DFT results

Calculations on In_Au in Sc2AuAg3 (#99) (1/4 substitution) with HSE06 (remark: doubtful) yield a substitutional energy of 0.76 eV. Calculations on In_Au (site 2 of 2) in Sr5Au2Ag (#69) (1/8 substitution) with PBEsol yield an a of 11.74 Å, a cell parameter along the b axis of 11.74 Å, a c of 15.48 Å, an average bond length at the dopant site (9 nearest neighbors) of 3.302 Å and a ΔV/V (per-atom volumes) of 1.501 %. Calculations on the LiMgH3 (11-20) surface (#148) (7.4 Å thick film) with LAK yield an ionization potential (IP) of 5.73 eV. With PBEsol, we obtain for S substituting for Cl in a sheet of WO2Cl2 (25% S) an a of 3.815 Å, a cell parameter along the b axis of 7.698 Å, a vertical distance between the top and bottom atoms of 4.588 Å, a ⟨d_NN⟩ at the dopant site of 2.345 Å and a ΔA_atom/A_atom of -0.452 %. Calculations on the (101) surface of Pd5Zn4Al (P4/mmm) (9.0 Å film) with r²SCAN+SOC yield an electron work function of 4.23 eV. With HSE06, we obtain for Gd_Ti in cubic perovskite SrTiO3 (7.14% Gd-doped) a total spin moment per cell of 6 μB and a largest on-site spin moment of 6.789 μB. Calculations on TiV2Mn (#71) with vdW-DF yield a mean atomic volume of 13.9 Å3/atom. With HISS, we obtain for the Heusler HfPd2Sn (110) surface (6.9 Å thick film) (remark: doubtful: it includes the strain energy of another functional's geometry) a surface energy γ of 1.55 J/m^2. With HSE06, we obtain for MnO2 (#87) (remark: not the ground state) an a of 9.690 Å, a c of 2.846 Å, a density ρ of 4.322 g cm⁻³, an average distance from each atom to its closest neighbor of 1.877 Å and a separation of the closest pair of atoms of 1.871 Å. Measurements on MnO2 (I4/m) find a = 9.777, c = 2.855 Å (hollandite-type tetragonal) and a density of 4.21 g/cm³ (α). With MACE-MPA-0 (machine-learned potential), we obtain for Pd3Cu7 (#12) a Hill shear modulus of 53.46 GPa, a VRH Young's modulus of 142.5 GPa, an isotropic Poisson ratio (VRH) of 0.333, a longitudinal acoustic velocity (polycrystalline average) of 4.691 km s⁻¹, a speed of sound (shear waves, polycrystal) of 2.350 km s⁻¹ and a θ_D from the mean sound velocity of 332.8 K. With HSE12, we obtain for the FeBi2 (101) surface (#140) (4.4 Å thick film) a calculated band-gap energy of 0.00 eV. Calculations on CaYPt2 (#123) with PET-OMat-S (machine-learned potential) yield a stiffness matrix element C44 of 30.16 GPa, an isotropic Poisson ratio (VRH) of 0.330, a longitudinal acoustic velocity (polycrystalline average) of 3.421 km s⁻¹, a speed of sound (shear waves, polycrystal) of 1.723 km s⁻¹ and a θ_D from the mean sound velocity of 206.5 K. With EAM (force field), we obtain for TiNi2Cu (Pmmn) a mean atomic volume of 12.6 Å3/atom. With HSE06, we obtain for Tl_In in In2Ga3AlSb6 (#115) (12.5% Tl-doped) (remark: doubtful: the k-mesh, or the interpolation on it, may be too coarse) a calculated width of the largest electronic gap close to E_F of 0.546 eV and a calculated highest occupied to lowest unoccupied eigenvalue gap of 0.546 eV. With r²SCAN+D3(BJ), we obtain for Hf2S2SeTe (#6) an avg. interlayer spacing of 6.336 Å. Calculations on Sb_S^{×} in SbSBr (#12) (36-atom supercell, referenced to the pure elements) with rVV10 yield a formation energy E_f of 1.81 eV. Calculations on Ti3Ag (P4/nmm) with PBEsol yield a near-Fermi-level density of states (DOS, window half-width ≈ 0.4 eV) of 1.148 states/eV per atom. With HSE06, we obtain for Mg4Al7Ge (#5) (two dopants in close proximity) (remark: doubtful: it includes the strain energy of another functional's geometry) a pair association energy (negative favors association) of 0.050 eV. Calculations on Pd2Ge (P31m) with GAM yield a near-Fermi-level density of states (DOS, window half-width ≈ 0.4 eV) of 0.240 states/eV per atom. Calculations on Sn_Al (10-fold site) in Fe3Al4 (#12) (8.33% Sn-doped) with HSE06 yield a near-Fermi-level density of states (DOS, window half-width ≈ 0.4 eV) of 0.214 states/eV per atom, a degree of spin polarisation around E_F of -12.70 %, a total spin moment per cell of 20.47 μB and a largest on-site spin moment of 2.744 μB. With r2SCAN, we obtain for the Mg6ZnIn2 (10-10) surface (#189) (14.0 Å thick film) an electron work function of 3.96 eV. Calculations on a neutral Nb vacancy (site 3 of 3) in TiNb5Mo6 (Immm) (24-atom cell) with HSE06 yield a near-Fermi-level density of states (DOS, window half-width ≈ 0.4 eV) of 0.792 states/eV per atom. Calculations on the PbPo (110) surface (#225) (9.3 Å thick film) with TASK yield a calculated band-gap energy of 1.39 eV. With HSE06, we obtain for the NaBeP (11-20) surface (#187) (14.6 Å thick film) a surface energy γ of 0.97 J/m^2. Calculations on the BaCuCrTe3 (010) surface (#11) (4.2 Å thick film) with HSE06 yield an E_vac − E_CBM of 4.60 eV. Calculations on EuTiO3Cl (C2/m) with PBEsol yield an E_form of -2.93 eV per atom. Calculations on O_i^{×} in Ti3GeO8 (#3) (24-atom supercell, referenced to the pure elements) with HSE06 yield a formation energy E_f of 2.68 eV. Calculations on Cd substituting for Al in Rh6Al2B (Fm-3m) (1 in 8) with optB88-vdW (remark: doubtful: it includes the strain energy of another functional's geometry) yield a substitutional energy of 1.70 eV. Calculations on V_Sr^{×} (site 2 of 2) in Sr2RhZn (#160) (28-atom supercell, referenced to the pure elements) with PBEsol yield a formation energy E_f of 2.20 eV. Calculations on B_C (next to 4 W) in W2TiSiC4 (#156) (1/16 substitution) with PBEsol (remark: doubtful: the average over energy may be far from the value at the Fermi level itself, and can even change the other way) yield a near-Fermi-level density of states (DOS, window half-width ≈ 0.4 eV) of 0.392 states/eV per atom. Calculations on the Ca3Pt4Si2 (010) surface (#12) (6.4 Å thick film) with optB88-vdW yield an electron work function of 3.59 eV. With SCAN+rVV10, we obtain for CsRb2Ag3BiSb (#160) a mean atomic volume of 34.2 Å3/atom.